DFT results

Crystal & Symmetry & Case & Functional & Remark & Maximum zone-center phonon frequency (no LO-TO splitting) [1/cm] & experimental value \\
\hline
rock-salt SnP & - & [001] axis strained uniaxially by +3% & PET-MAD-S 1.6 (machine-learned potential) & without LO-TO splitting & 111 & - \\
zinc-blende SiGe & F-43m & -1% biaxial strain in the (001) plane & MACE-MPA-0 (machine-learned potential) & without LO-TO splitting & 325 & Si0.5Ge0.5 (diamond-type random alloy, Fd-3m): highest zone-centre phonon = 490 cm⁻¹ (film, 300 K, Raman scattering) \\
B4PAsSb2 & P3m1 & - & PBEsol & without LO-TO splitting & 746 & - \\
Au$_{2}$O$_{3}$F & R$\bar{3}$m & - & SevenNet-0 (machine-learned potential) & without LO-TO splitting & 521 & - \\
GaAl$_{6}$P$_{7}$ & Cm & - & MACE-MPA-0+D3(BJ) (machine-learned potential) & without LO-TO splitting & 452 & - \\
LiRh$_{2}$As & Fm$\bar{3}$m & - & PBEsol & without LO-TO splitting & 441 & - \\
Mo$_2$AlAgO$_8$ & #3 & - & PBE & without LO-TO splitting & 820 & - \\
KBBF (KBe$_{2}$BO$_{3}$F$_{2}$) & - & - & PBE & without LO-TO splitting & 1273 & - \\
In$_{2}$GaNAs$_{2}$ & P3m1 & - & PBE & without LO-TO splitting & 482 & - \\
B2 HfRu & - & - & LDA & without LO-TO splitting & 173 & - \\
tetragonal CsO$_{2}$ & - & - & PBEsol & without LO-TO splitting & 1189 & highest zone-centre phonon = 1136 cm⁻¹ (single crystal, Raman) \\
SbAsP$_{2}$ & P1 & shear strain of +6.75% between the [010] and [100] directions & PBE+D3(BJ) & without LO-TO splitting & 338 & - \\
WReO$_{6}$ & P4/mmm & - & PET-OMat-S (machine-learned potential) & without LO-TO splitting & 884 & - \\
Ta$_{2}$HfC$_{3}$ & Immm & - & PET-OMAD-S (machine-learned potential) & without LO-TO splitting & 655 & - \\
Pb2HfTiO6 & P4mm & - & MACE-MPA-0 (machine-learned potential) & without LO-TO splitting & 720 & - \\
Pt2AuAg & Pmm2 & - & EAM (force field) & without LO-TO splitting & 193 & - \\
2H-WSe$_{2}$ & - & biaxially strained by -2.25% in the (0001) plane, cell otherwise fixed & PET-MAD-S 1.6+D3(BJ) (machine-learned potential) & without LO-TO splitting & 319 & unstrained WSe2 (P63/mmc): highest zone-centre phonon = 310 cm⁻¹ (resonant Raman scattering) \\
ordered Si$_{0.5}$Ge$_{0.3}$Sn$_{0.2}$ & R3m & - & MACE-MPA-0 (machine-learned potential) & without LO-TO splitting & 389 & - \\
ordered In$_{0.25}$Ga$_{0.75}$Se$_{0.75}$S$_{0.25}$ & P3m1 & - & PBE+D3(BJ) & without LO-TO splitting & 302 & - \\
ordered Hf$_{0.5}$Zr$_{0.5}$S$_{2}$ & - & 2D sheet, +0.8% uniaxial strain along the shortest lattice vector & MACE-MPA-0 (machine-learned potential) & without LO-TO splitting & 312 & - \\
InS & P6$_{3}$/mmc & - & r2SCAN+D3(BJ) & without LO-TO splitting & 298 & InS (Pnnm): highest zone-centre phonon = 317.6 cm⁻¹ (single crystal, 300 K, Raman scattering) \\
C & Fd$\bar{3}$m & ε$_{biax}$ = +1% in the (110) plane & GFN1-xTB (tight binding) & without LO-TO splitting & 1310 & unstrained C (diamond, Fd-3m): highest zone-centre phonon = 1332 cm⁻¹ (single crystal, Raman) \\
TiSnSe$_{4}$ & - & 2D sheet, ε$_{biax}$ = -1.5% in plane & PBEsol & without LO-TO splitting & 279 & - \\
Cs$_{2}$AuCuO$_{2}$ & C2/m & - & MACE-MPA-0 (machine-learned potential) & without LO-TO splitting & 574 & - \\